First-principles data

Q: What does HSE06 hybrid DFT give for EuCu2Al in R-3m (remark: without LO-TO splitting)?
A: The maximum zone-center phonon frequency (no LO-TO splitting) is 307 cm-1.

Q: What does r2SCAN+rVV10 give for B2PAs in I-42d (uniaxial strain ∥ [001]: +1.6%)?
A: The V/N is 12.7 Å^3/atom.

Task: estimate the r2SCAN meta-GGA result for Ti4Co in Ibam.
Answer: density ρ 5.244 g/cm3, mean nearest-neighbour (NN) spacing 2.513 Å, cell length a 5.318 Å, unit-cell edge length b 12.16 Å, unit-cell edge length c 4.903 Å and average first-shell bond length around the Ti site 2.882 Å

Task: estimate the WC result for MgCd2WN4 in I-42m.
Answer: calculated minimum direct band gap 2.225 eV

Task: estimate the PET-OMat-S (machine-learned potential) result for CdHg5S2Te4 in P3m1.
Answer: lowest Γ-point phonon frequency excluding acoustic modes (imaginary reported as negative) 14.46 cm-1

Task: estimate the DFT (PBEsol) result for LuFeZn4 in F-43m.
Answer: enthalpy of formation -0.14 eV/atom

Q: What does SCAN give for NbBAsO in P4/nmm (remark: doubtful: it includes the strain energy of another functional's geometry)?
A: The enthalpy of formation is -0.30 eV/atom.

Q: What does DFT (PBEsol) give for HT-TiPtGe in Pnma (remark: doubtful: the average over energy may be far from the value at the Fermi level itself, and can even change the other way)?
A: The density of states within about 0.4 eV of the Fermi energy is 0.458 states/eV per atom.

Task: estimate the PBEsol+SOC result for 4H-silver (uniaxial strain ∥ [11-20]: -2%).
Answer: calculated Eg 0.00 eV
In the lab, unstrained Ag (Fm-3m) shows a band gap of 0 eV (a metal, no gap).

Q: What does rVV10 give for C38H52N2O2 in P-1?
A: The enthalpy of formation is -0.18 eV/atom.

Q: What does MACE-MPA-0 (machine-learned potential) give for La2PdCdSb2O2 in P-4m2?
A: The Hill-averaged shear modulus GH is 29.93 GPa, the isotropic Young's modulus in the Voigt–Reuss–Hill (VRH) scheme is 78.74 GPa, the C11 is 107.7 GPa, the C12 is 61.17 GPa, the C13 is 53.96 GPa and the C33 is 90.43 GPa.

Q: What does HSE06 hybrid DFT give for MgGeTe2 in P4/mmm?
A: The enthalpy of formation is -0.50 eV/atom.

Task: estimate the r2SCAN meta-GGA result for TiMnFePt in F-43m (+2.25% (001) biaxial strain) (remark: doubtful).
Answer: density of states within about 0.2 eV of the Fermi energy 0.549 states/eV per atom, average Fermi velocity 2.901 10⁵ m/s, spin polarisation near the Fermi level -16.63 %, largest single-site spin moment (m_max) 3.776 μB, mL (most magnetic element) 0.027 μB and strain energy 7.327 meV per atom

Task: estimate the r2SCAN+rVV10 result for SrPbLa2CoTe2O12 in R3 (lattice parameters set to BaSrLa2CoTe2O12 values) (remark: doubtful).
Answer: hole conductivity effective mass (directional harmonic mean) 7.735 m_e

Q: What does optPBE-vdW give for PtFeCo6 in Cmmm?
A: The density of states within about 0.2 eV of the Fermi energy is 1.139 states/eV per atom, the spin polarisation near the Fermi level is -71.43 % and the largest single-site spin moment (m_max) is 2.715 μB.

Task: estimate the LDA (VWN) result for FePt2Ni in P4/mmm.
Answer: total magnetic moment per atom 1.15 μB per atom

Q: What does r2SCAN meta-GGA give for Sc9In2GaN3 in P-3m1?
A: The density of states within about 0.4 eV of the Fermi energy is 0.449 states/eV per atom.

Task: estimate the r2SCAN meta-GGA result for Ba4Hf3O10 in I4/mmm.
Answer: cell length a 4.162 Å, unit-cell edge length c 30.10 Å, density ρ 7.930 g/cm3 and mean nearest-neighbour (NN) spacing 2.247 Å

Task: estimate the TM result for indium bismuthide in P-6m2 (uniaxial strain ∥ [0001]: +1%) (remark: doubtful: it relaxed to a cell whose proportions differ from the given one's by over 8%).
Answer: V/N 28.0 Å^3/atom
As measured, unstrained InBi (P4/nmm) has a volume of 29.88 Å³/atom (diffraction).

Q: What does DFT (PBEsol) give for Zr5Te4 in I4/m (-1.6% (001) biaxial strain)?
A: The calculated Eg is 0.00 eV.

Task: estimate the r2SCAN meta-GGA result for Mo3Sb7 in Im-3m (+1% uniaxial strain along [001]).
Answer: density of states within about 0.4 eV of the Fermi energy 0.810 states/eV per atom, strain energy 0.771 meV per atom and tension-positive uniaxial stress 1.110 GPa

Q: What does HSE06 hybrid DFT give for MgGeSbAs in C2?
A: The calculated Eg is 0.98 eV.

Q: What does MACE-MPA-0 (machine-learned potential) give for La2RhIn4Pb2 in I4/mmm?
A: The enthalpy of formation is -0.51 eV/atom.

Task: estimate the r2SCAN+D3(BJ) result for VHfTaS6 in R3.
Answer: cell length a 5.995 Å, unit-cell edge length c 17.40 Å, density ρ 5.545 g/cm3 and mean nearest-neighbour (NN) spacing 2.445 Å